Calculated properties

tin fluoride (SnF2) (P4_12_12), +2% biaxial strain in the (110) plane, other dimensions held / DFT (r2SCAN) (remark: doubtful: it includes the strain energy of another functional's geometry) / strain energy per atom 4.777 meV/atom
SnCs2BrI5 (I4mm), -1.2% biaxial strain in the (001) plane / DFT (PBEsol) / strain energy per atom 0.637 meV/atom / mean in-plane normal stress in the tension-positive convention -0.208 GPa
magnesium cadmium zinc oxide (MgCd2ZnO4) (Cm), at 5 GPa / HSE06@PBE / calculated E_gap 1.9 eV
LaB12Pb (P4/mmm), +2% biaxial strain in the (001) plane / DFT (PBE) / electronic density of states near the Fermi level (within about 0.4 eV) 0.088 states/eV per atom
MoTaSeTe3, nanosheet, +0.5% uniaxial strain in its plane, at right angles to a shortest lattice vector / DFT (r2SCAN) / transverse in-plane strain ε_trans -0.041 %
t-Se, +1.6% biaxial strain in the (0001) plane / PBE+D3(BJ) (remark: without LO-TO splitting) / highest-frequency Γ mode without LO–TO splitting 206 cm⁻¹; vs experiment: unstrained Se (chain-structured selenium, P3121): highest zone-centre phonon = 236 cm⁻¹ (powder, Raman spectroscopy)
CdSn2As2 (R-3m) / PET-MAD-S 1.6 (machine-learned potential) / B0 49 GPa
Ga2AlAs2Bi (I-4m2), on the lattice of Ga2AlAs2Sb / DFT (PBE) / B0 61 GPa
Hf2GeSiO8 (I-4) / HSE06@PBE / calculated minimum direct energy gap 6.726 eV
tantalum vanadium oxide (TaVO5) (Pm) / DFT (PBE) / a 3.838 Å / b 3.679 Å / c-axis length 6.521 Å / volumetric mass density 5.728 g/cm3 / average distance from each atom to its closest neighbor 1.830 Å / lattice angle β of the conventional cell 100.9 deg
SrPd2As2 (I4/mmm), at 2 GPa / PET-MAD-S 1.6 (machine-learned potential) (remark: without LO-TO splitting) / highest-frequency Γ mode without LO–TO splitting 208 cm⁻¹
Zn3Bi2 intermetallic (Pn-3m), at 1.5 GPa / MACE-MPA-0 (machine-learned potential) / cell volume per atom 27 A^3/atom